Computed values

1. NbCoSn half-Heusler: r²SCAN rms atomic displacement of niobium per Cartesian direction at 298 K 0.060 Å, rms atomic displacement of cobalt per Cartesian direction at 298 K 0.062 Å, rms atomic displacement of tin per Cartesian direction at 298 K 0.063 Å
2. TiPtSi (space group #62), conduction-band electrons: HSE06 with spin–orbit coupling S (300 K, doping 1e+18 cm⁻³) 24 uV/K, S (300 K, doping 1e+19 cm⁻³) 21 uV/K, S (300 K, doping 1e+20 cm⁻³) -4 uV/K, S (300 K, doping 1e+21 cm⁻³) -21 uV/K
3. YInTeSe (space group #160), temperature: 300 K: r²SCAN+rVV10 a-axis phonon thermal conductivity κph 1.1 W m⁻¹ K⁻¹, κL,b 1.1 W m⁻¹ K⁻¹, lattice part of the thermal conductivity along c 0.55 W m⁻¹ K⁻¹
4. Ba₂Sr(BO₃)₂ (space group #12): r²SCAN energy above the ground-state hull 0.0 meV atom⁻¹, cohesive energy Ec 6.26 eV per atom, density 4.93 g/cm3
5. MnGa₂S₄ (space group #111): r²SCAN rms atomic displacement of manganese per Cartesian direction at 298 K 0.109 Å, rms atomic displacement of gallium per Cartesian direction at 298 K 0.099 Å, rms atomic displacement of sulfur per Cartesian direction at 298 K 0.102 Å
6. Mg₁₄CoVO₁₆ (space group #123), temperature: 600 K: r²SCAN+U lattice thermal conductivity (kL) 15 W m⁻¹ K⁻¹, lattice thermal conductivity κl in the absence of isotopic disorder 15 W m⁻¹ K⁻¹, κph with boundary scattering for 100 nm grains 8.6 W m⁻¹ K⁻¹, lattice contribution to the thermal diffusivity 3.6 mm²/s, constant-volume volumetric heat capacity ρc_v 4.08 MJ/(m³ K), Cv-weighted anharmonic phonon linewidth as % of frequency 2.1
7. Na₂CeCdO₄ (space group #10): r²SCAN maximum phonon frequency 550 cm^-1, frequency of the uppermost LO branch as q → 0 550 cm^-1, average phonon frequency ⟨ω⟩ 248 cm^-1, Debye temperature θD from the average phonon frequency 476 K, largest gap in the vibrational density of states (VDOS) 0 cm^-1, zero-point vibrational energy 46.1 meV atom⁻¹
8. hexagonal FeGe (space group P6/mmm): r²SCAN calculated band gap Eg 0.0 eV [experiment: band gap 0 eV (hexagonal kagome (CoSn type), metallic, no gap)]
9. srebrodolskite (Ca₂Fe₂O₅): r²SCAN+U Ca-projected ⟨ωph⟩ 213 cm^-1, Fe-projected ⟨ωph⟩ 263 cm^-1, O-projected ⟨ωph⟩ 399 cm^-1
10. Mg₃Fe₂O₇ (space group #36): r²SCAN+U and HSE06 highest polar LO phonon frequency 739 cm^-1
11. ZnMnFe₄O₈ (space group #216), temperature: 300 K: r²SCAN+U 100 × F_cubic/F_harmonic at classical thermal displacements 17, percentage of the inverse lifetime of heat-carrying phonons due to four-phonon collisions 4, percentage of lattice thermal conductivity from wave-like tunnelling 3
12. NdCdGa (space group #189): r²SCAN with spin–orbit coupling (remark: The undoped crystal's own electrons and holes change the coefficient by 10 μV/K or more up to 10²⁰ per cm³ at 300 K, up to 10²¹ at 600 K and up to 10²¹ at 900 K, and the second set's often at heavier doping and lower temperature too. Those values, of which some even have their sign reversed, hang on the overlap, and on giving electrons and holes the same relaxation time. r2SCAN can close a real gap. In the DFT code and without spin-orbit coupling, HSE06 gives these bands no gap) undoped Seebeck coefficient α at 300 K (scattering rate ∝ DOS) -5 uV/K, undoped Seebeck coefficient α at 600 K (scattering rate ∝ DOS) -8 uV/K, undoped Seebeck coefficient α at 900 K (scattering rate ∝ DOS) -9 uV/K
13. ordered Ga₀.₅Al₀.₅P (space group #160), temperature: 600 K: r²SCAN frequency ω at which the normalized cumulative κL reaches 50% 70 cm^-1, frequency ω at which the normalized cumulative κL reaches 90% 166 cm^-1
14. Ag₂Au₃ (space group #139): r²SCAN phonon energy ħω below which 50% of the resistivity ρ(77 K) arises 9.1 meV
15. AgAuTe4 (space group P2/c): HSE06 with spin–orbit coupling undoped electrical conductivity over relaxation time along the third principal axis at 300 K 0.18 ×10¹⁸ per Ω m s, undoped electrical conductivity over relaxation time along the third principal axis at 600 K 1.0 ×10¹⁸ per Ω m s, undoped electrical conductivity over relaxation time along the third principal axis at 900 K 3.0 ×10¹⁸ per Ω m s
16. Ca₃NiMnO₆ (space group #167), temperature: 600 K: r²SCAN+U a-axis phonon thermal conductivity κph 2.3 W m⁻¹ K⁻¹, κL,b 2.3 W m⁻¹ K⁻¹, lattice part of the thermal conductivity along c 3.5 W m⁻¹ K⁻¹
17. K2EuF6 (space group Immm): r²SCAN RMS atomic displacement (F, a axis, 298 K) 0.123 Å, rms vibrational amplitude of F in the b direction at 298 K 0.122 Å, root-mean-square displacement of fluorine along the c axis at 298 K 0.128 Å
18. LiNbWO₆ (space group #113): r²SCAN calculated band gap Eg 2.9 eV
19. BiGeTe3 (space group P-31m): r²SCAN+rVV10 (remark: without LO-TO splitting) highest-frequency Γ mode without LO–TO splitting 289 cm^-1
20. Zn₂(O₂)(SeO₄)₂ (space group #14): r²SCAN and HSE06 electronic part of the relative permittivity (εel) 2.58, refractive index 1.61, birefringence Δn 0.025, reflectivity below the band gap 0.054, optical polarizability 16.8 Å³ per formula unit, highest polar LO phonon frequency 990 cm^-1
21. O3-NaRhO₂, positive charge carriers (holes): HSE06 with spin–orbit coupling S (900 K, doping 1e+18 cm⁻³) 884 uV/K, S (900 K, doping 1e+19 cm⁻³) 686 uV/K, S (900 K, doping 1e+20 cm⁻³) 488 uV/K, S (900 K, doping 1e+21 cm⁻³) 290 uV/K
22. GdInO₃ (space group #185): r²SCAN (remark: without LO-TO splitting) highest-frequency Γ mode without LO–TO splitting 634 cm^-1 [experiment: highest zone-centre phonon 607 cm⁻¹ (powder, Raman scattering)]
23. Ag₂Al₂TeS₃ (space group #5): r²SCAN C44 24.3 GPa, C55 17.2 GPa, C66 25.0 GPa, C15 -9.7 GPa, C25 1.2 GPa, C35 5.0 GPa
24. phenacite-type Li₂WO₄, temperature: 600 K: r²SCAN intragranular κ_lat along the a axis (grain size 100 nm) 1.4 W m⁻¹ K⁻¹, b-axis κph within one 100 nm crystallite 1.4 W m⁻¹ K⁻¹, lattice thermal conductivity κL of an individual 100 nm crystallite along the c axis 1.8 W m⁻¹ K⁻¹
25. MgHfO₃ (space group #148), temperature: 600 K: r²SCAN median free path of the heat carriers 34 nm, median speed of heat-carrying phonons 3.1 km/s, median phonon scattering time for heat-carrying modes 8.7 ps
26. AgCu₂TaSe₄ (space group #111), temperature: 600 K: r²SCAN+rVV10 median free path of the heat carriers 46 nm, median speed of heat-carrying phonons 1.6 km/s, median phonon scattering time for heat-carrying modes 25 ps
27. MoO₂Br₂ (space group #9): r²SCAN+rVV10 and r²SCAN (remark: signs depend on the cell's orientation) piezoelectric stress constant (e11) 0.01 C/m2, piezoelectric stress constant (e12) -0.07 C/m2, piezoelectric stress constant (e13) 0.47 C/m2, piezoelectric stress constant (e15) -0.10 C/m2, piezoelectric stress constant (e24) -0.05 C/m2, piezoelectric stress constant (e26) 0.01 C/m2
28. triclinic La₂W₂O₉, conduction-band electrons: r²SCAN with spin–orbit coupling (remark: The electrons are so heavy that they may hop rather than move in bands, which the calculation assumes) S (600 K, doping 1e+18 cm⁻³) -724 uV/K, S (600 K, doping 1e+19 cm⁻³) -526 uV/K, S (600 K, doping 1e+20 cm⁻³) -327 uV/K, S (600 K, doping 1e+21 cm⁻³) -121 uV/K
29. Pb4Zr3TiO12 (space group P1): r²SCAN (remark: signs depend on the cell's orientation) nonlinear optical coefficient d22 -8.78 pm/V, nonlinear optical coefficient d33 4.83 pm/V, nonlinear optical coefficient d31 -3.64 pm/V, nonlinear optical coefficient d16 -3.05 pm/V, nonlinear optical coefficient d32 2.62 pm/V, nonlinear optical coefficient d11 -1.55 pm/V
30. RbLaW₂O₈ (space group #12), temperature: 300 K: r²SCAN intragranular κ_lat along the a axis (grain size 100 nm) 1.8 W m⁻¹ K⁻¹, b-axis κph within one 100 nm crystallite 1.8 W m⁻¹ K⁻¹, lattice thermal conductivity κL of an individual 100 nm crystallite along the c axis 1.9 W m⁻¹ K⁻¹
31. ordered W₀.₅Mo₀.₅O₃ (space group #38): r²SCAN (remark: without LO-TO splitting) highest-frequency Γ mode without LO–TO splitting 985 cm^-1
32. langasite-type Ca₃Ga₃TaSi₂O₁₄: r²SCAN (remark: signs depend on the cell's orientation) piezoelectric stress constant (e11) -0.21 C/m2, piezoelectric stress constant (e14) -1.20 C/m2 [experiment: piezoelectric coefficient e14 0.196 C/m² (langasite type, single crystal, 290 K)]